Simulation summary

Within PBEsol, ordered Ga₀.₅Al₀.₅As (Cm) (+1.6% uniaxial strain along [100]) is found to have a directionally averaged hole effective mass (harmonic mean) of 0.148 m0, an E_strain of 2.149 meV per atom and a uniaxial stress σ (positive in tension) of 1.909 GPa.

LiBaGaF6 (P312) was studied in HSE06@PBE, where its calculated bandgap energy equals 8.3 eV.

ordered InAs₀.₂₅Sb₀.₇₅ (Amm2) was studied in SCAN, where its E_f equals -0.2 eV atom⁻¹.

CaO₆PbZr₂ (Pmm2) was studied in MACE-MPA-0 (machine-learned potential), where its volume equals 15 Å3/atom.

Within r2SCAN, cubic lead hafnate is found to have an arithmetic mean of the Voigt and Reuss shear moduli of 93.83 GPa, an aggregate Young's modulus Y (VRH) of 239.6 GPa, an elastic stiffness constant C11 of 348.0 GPa, an elastic stiffness constant C12 of 94.25 GPa and an elastic stiffness constant C44 of 76.53 GPa.

ordered Hf₀.₂₅Zr₀.₇₅O₂ (C222) was studied in PBEsol, where its E_f equals -3.5 eV atom⁻¹.

Within r2SCAN, MoS₅Se₃W₃ (P3m1) (remark: doubtful: it includes the strain energy of another functional's geometry) is found to have an E_f of -0.8 eV atom⁻¹.

Within PBEsol, FeAl (Pm-3m) (-2% uniaxial strain along [001]) is found to have an electronic density of states near the Fermi level (within about 0.2 eV) of 1.069 states/eV per atom, a ⟨vF⟩ of 3.186 10⁵ m/s, a spin polarisation near the Fermi level of -72.45 %, a maximum local spin moment of 0.731 μB, an E_strain of 2.972 meV per atom and a uniaxial stress σ (positive in tension) of -3.902 GPa. Experiment gives unstrained FeAl (Pm-3m) an ordered moment of 0 μB (for Fe).

Within MACE-MPA-0 (machine-learned potential), BaSeTeZn (R3m) is found to have a volume of 31 Å3/atom.

Cu₂FeSnS₄ (CFTS) (Fmm2) (+3.38% shear strain between [010] and [100]) was studied in r2SCAN, where its maximum local spin moment equals 3.102 μB.

Within SevenNet-l3i5 (machine-learned potential), C₂O₆Ti (C2) (remark: without LO-TO splitting) is found to have an ω_max(Γ) of 1097 cm^-1.

PdPtS₂Se₂ (P-1) was studied in rev-vdW-DF2, where its length of lattice vector a equals 5.596 Å, its lattice constant b equals 5.712 Å, its length of lattice vector c equals 7.928 Å, its ρ_calc equals 6.873 g/cm³, its average nearest-neighbor distance equals 2.309 Å and its minimum first-shell coordination distance d_min of S equals 2.131 Å.